YGaSb<sub>2</sub> [C222<sub>1</sub>] by PET-OMat-S (machine-learned potential) => volume 26 Å³/atom
Ti<sub>5</sub>Al<sub>2</sub>C<sub>3</sub> MAX phase, -2% biaxial strain parallel to (0001) by MACE-MPA-0 (machine-learned potential) => volume 13 Å³/atom
InBiSe [P3m1] by PET-OMAD-S (machine-learned potential) => volume 27 Å³/atom
ordered Fe<sub>3</sub>Ge<sub>0.5</sub>Si<sub>0.5</sub> [P4/mmm] by SevenNet-0 (machine-learned potential) => volume 12 Å³/atom
MgSiN<sub>2</sub> (magnesium silicon nitride) [R3m], -1.5% biaxial strain parallel to (0001) by DFT (LDA) => volume 10 Å³/atom
BaSrNiWO<sub>6</sub> [F-43m] by DFT (r2SCAN) => volume 13 Å³/atom
TaNbN2 [P3m1] by DFT-PBE => volume 13 Å³/atom
WTiO<sub>4</sub> [Cmmm], -0.5% biaxial strain parallel to (100) by DFT-PBEsol => volume 11 Å³/atom
LiBSe<sub>2</sub> [P3m1], +3% biaxial strain parallel to (0001) by MACE-MPA-0 (machine-learned potential) => volume 20 Å³/atom
WVO<sub>4</sub> [Cmmm], -1% strain applied along the [010] axis by DFT-PBE => volume 11 Å³/atom
LiRhIn<sub>2</sub> [Fm-3m] by DFT (r2SCAN) => volume 17 Å³/atom
Sn<sub>3</sub>As<sub>2</sub> [Pn-3m], external pressure of 1.5 GPa by DFT-PBEsol => volume 29 Å³/atom
NdZnSbO [P4/nmm], -1.5% biaxial strain parallel to (001) by MACE-MPA-0 (machine-learned potential) => volume 21 Å³/atom
Ga<sub>7</sub>P<sub>5</sub>As<sub>2</sub> [R3m], +1.5% biaxial strain parallel to (10-10) by GFN1-xTB (tight binding) => volume 23 Å³/atom
ordered SrZr<sub>0.5</sub>Ti<sub>0.5</sub>O<sub>3</sub> [P4mm] by AM05 => volume 13 Å³/atom
ordered PdPtGe<sub>0.5</sub>Si<sub>0.5</sub> [P-6m2] by DFT (r2SCAN) => volume 15 Å³/atom
TaMn<sub>3</sub>Zn<sub>4</sub> [Cmmm], -0.75% biaxial strain parallel to (100) by PET-OMat-S (machine-learned potential) => volume 14 Å³/atom
NiAs-type nickel bismuthide, -0.8% biaxial strain parallel to (11-20) by DFT-PBEsol => volume 19 Å³/atom
cubic perovskite cesium cadmium fluoride [Pm-3m] by PET-MAD-S 1.6 (machine-learned potential) => volume 18 Å³/atom
MnFe<sub>3</sub> [P4/mmm] by DFT-PBE => volume 11 Å³/atom
AlB2-type niobium diboride, external pressure of 2.5 GPa by DFT-PBE => volume 9 Å³/atom
NaPbFe<sub>2</sub>F<sub>9</sub> [C2/c] by PBE+U => volume 14 Å³/atom
beta′-AgZn [Pm-3m], +0.75% strain applied along the [110] axis by DFT-PBEsol (remark: doubtful: the k-mesh, or the interpolation on it, may be too coarse) => volume 15 Å³/atom [experiment: unstrained AgZn (Pm-3m): volume 15.72 Å³/atom (diffraction)]
rutile tungsten dioxide by DFT-PBEsol => volume 11 Å³/atom [experiment: WO2 (P21/c): volume 11.09 Å³/atom (diffraction)]